Computed values

r²SCAN run on 3R-indium(II) selenide finished: electronic permittivity by r2SCAN = 7.23 [expt.: electronic permittivity 7.4 (in the basal plane)]
r²SCAN run on ordered PbZr0.5Ti0.5O3 (space group R3m) finished: electronic permittivity by r2SCAN = 6.10 [expt.: PbZr0.5Ti0.5O3 (perovskite, P4mm): electronic permittivity 5.64 (film, spectroscopic ellipsometry)]